argentojarosite (AgFe3(SO4)2(OH)6): calculated and measured properties

Volume: calculated: r²SCAN+U 9.92 Å³/atom | lab: 9.84 Å³/atom (183 K, diffraction)
Curie-Weiss temperature: calculated: r²SCAN+U -429 K | lab: -803 K (jarosite); -798 K (jarosite)
Density: calculated: r²SCAN+U 3.67 g/cm³ | lab: 3.66 g/cm³ (argentojarosite, X-ray density); 3.62 g/cm³ (argentojarosite)